Simulation summary

compound; space group; system; theory; volume [Å³ per atom]; measured
AuNb3; Pm-3n, cubic; +0.75% axial strain in the [001] direction; DFT-PBEsol; 17.3; unstrained AuNb3 (Pm-3n): volume = 17.73 Å³/atom (diffraction)